DFT results

LiCuClBr (P3m1) by GGA-PBE (remark: doubtful: it includes the strain energy of another functional's geometry) => formation enthalpy -1.01 eV per atom
Ba2ZnO3 (C2/c), neutral O vacancy (site 3 of 4), 24-atom cell, from the pure elements by GGA-PBE (remark: doubtful: it includes the strain energy of another functional's geometry) => formation energy 4.39 eV
(11-20)-oriented hexagonal molybdenum disilicide surface, film thickness 3.8 Å by r²SCAN => mean nearest-neighbour distance 2.475 Å, slab thickness between the outermost nuclei 2.373 Å, minimum interatomic distance 2.424 Å
Sn2BiNaO6 (R3) by mBJ => direction-averaged hole mass m_h (harmonic mean) 2.045 mₑ
(100)-oriented Al3Ga2As5 surface (Imm2), film thickness 6.1 Å by LDA (remark: doubtful: it includes the strain energy of another functional's geometry) => surface energy γ 0.90 J m⁻²
ZnCd4MgSe6 (Pm) by HSE06@PBE => calculated largest E_g near the Fermi energy 1.840 eV, calculated gap between the highest occupied and lowest unoccupied levels 1.840 eV
(11-20)-oriented TaYC2 surface (R-3m), film thickness 8.1 Å by PET-OMat-S (machine-learned potential) => surface energy γ 2.35 J m⁻²
Zr2N2ClBr (R3m), sheet, 3 layers by HSE06 => calculated band gap 2.22 eV
GaInAlAs3 (Cc) by revPBE+D3(BJ) (remark: doubtful: it includes the strain energy of another functional's geometry) => formation enthalpy -0.23 eV per atom
(010)-oriented Cd4PbS5 surface (C2/m), film thickness 7.8 Å by GGA-PBEsol => ionization potential (IP) 5.03 eV
PtSnS2Se2 (C2/m) by vdW-DF2 => calculated band gap 0.00 eV
Al6Sc9C2N13 (Cm), long dopant–dopant distance by r²SCANh (remark: doubtful: the moment doesn't fit the electron count, so bands are partly filled on this k-mesh) => calculated gap between the highest occupied and lowest unoccupied levels 0.000 eV, total magnetization of the cell 0.750 μB, maximum spin magnetic moment on a single atom 0.324 μB
(11-20)-oriented SnPbSe2 surface (R-3m), film thickness 4.3 Å by GGA-PBEsol => conduction band minimum below the vacuum level 3.46 eV
magnesium metavanadate (C2/m) by GGA-PBEsol => lattice parameter along the a axis 9.877 Å, lattice constant b 3.462 Å, unit-cell parameter c 6.999 Å; vs experimental value: a = 9.28, b = 3.501, c = 6.731 Å (powder, X-ray diffraction, on the paper's own axes)
Al6Cu (C2/m), neutral Cu vacancy, 35-atom simulation cell by GGA-PBEsol => mean radial displacement of the defect's first coordination shell (positive outward) -0.012 Å, maximum change in position of a host atom 0.057 Å
Nb2AsP (Imm2), (010) surface, 6.9 Å film by optB88-vdW => DOS within ~0.2 eV of E_F 0.608 states/eV per atom